First-principles data

ScSiTe (space group P-3m1) by r2SCAN+rVV10 -> bulk modulus B 39 GPa
Lu3ScAl8 (space group R3m) by DFT (r2SCAN) -> bulk modulus B 92 GPa
YRhGe2 (space group Cmcm) by DFT (r2SCAN) -> bulk modulus B 116 GPa
ThPo2 (space group Pnma) by DFT (r2SCAN) -> bulk modulus B 38 GPa
cubic strontium manganite by r2SCAN+U -> bulk modulus B 189 GPa; vs observed: SrMnO3 (6-layer polytype, P63/mmc): bulk modulus = 143.7 GPa (powder, synchrotron XRD in diamond anvil cell)
Mn2AgAl (space group P4/mmm) by DFT (r2SCAN) -> bulk modulus B 93 GPa
Y2Mo2O7 (space group I41/a) by r2SCAN+U+rVV10 -> bulk modulus B 199 GPa
TaSeS (space group Pnma) by r2SCAN+rVV10 -> bulk modulus B 48 GPa
KNbTe2 (space group P63/mmc) by r2SCAN+rVV10 -> bulk modulus B 50 GPa
Ru2MnSn (space group Fm-3m) by DFT (r2SCAN) -> bulk modulus B 204 GPa
CsNi3In5 (space group P6/mmm) by r2SCAN+rVV10 -> bulk modulus B 35 GPa
Cs3Sc8S12 (space group P2/m) by r2SCAN+rVV10 -> bulk modulus B 52 GPa
niobium metal (space group Pnma) by DFT (r2SCAN) -> bulk modulus B 174 GPa; vs observed: Nb (Im-3m): bulk modulus = 169 GPa (298 K, isothermal, ultrasonic)
PaB2C (space group R-3m) by DFT (r2SCAN) -> bulk modulus B 213 GPa
potassium heptafluoroprotactinate(V) (space group C2/c) by r2SCAN+rVV10 -> bulk modulus B 46 GPa
ZrPd2Pt (space group Cmcm) by DFT (r2SCAN) -> bulk modulus B 204 GPa